Formula; Space group; Case; measured; Functional; Result
ferroelectric lithium niobate; -; tungsten substituting for niobium (WNb), substitution level 1/8; -; DFT (PBE); "lattice constant a 5.188 Å; lattice constant c 13.93 Å; mean distance from the doped site to its 3 nearest neighbours 1.921 Å; change in volume per atom -0.448 %"
Ge7Si5; P1; -; -; r2SCAN meta-GGA; "lattice constant a 5.568 Å; lattice constant b 6.819 Å; lattice constant c 7.869 Å"
AlN (aluminum nitride); -; 2D form; -; DFT (PBEsol); "lattice constant a 3.114 Å; height between the outermost atoms 0.000 Å"
InGaS3; R32; -; -; DFT (PBEsol); "lattice constant a 6.364 Å; lattice constant c 17.04 Å; density 4.681 g/cm³; mean distance to the nearest neighbour 2.474 Å; shortest distance between two atoms 2.420 Å"
rock-salt hafnium carbide; -; -; a = 4.638 Å, density 12.6 g/cm³ (298 K); DFT-LDA; "lattice constant a 4.578 Å; density 13.19 g/cm³; mean distance to the nearest neighbour 2.289 Å; mean distance from C to its 6 nearest neighbours 2.289 Å"
rutile ZnF2; P42/mnm; Al substituting for Zn, 1 in 8; -; r2SCAN meta-GGA; "lattice constant a 4.719 Å; lattice constant c 3.136 Å; mean distance from the doped site to its 6 nearest neighbours 1.834 Å; change in volume per atom 0.489 %"
hcp iridium; P63/mmc; -; Ir (Fm-3m): density 22.5 g/cm³ (given as specific gravity); DFT (PBE); "lattice constant a 2.750 Å; lattice constant c 4.453 Å; density 21.88 g/cm³; mean distance to the nearest neighbour 2.735 Å; shortest distance between two atoms 2.735 Å"
SnSi2; P3m1; aluminum substituting for silicon (AlSi) (site 1 of 8), 12.5% Al doping; -; DFT (PBEsol); "lattice constant a 4.075 Å; lattice constant c 20.70 Å; mean distance from the doped site to its 4 nearest neighbours 2.625 Å; change in volume per atom 1.196 %"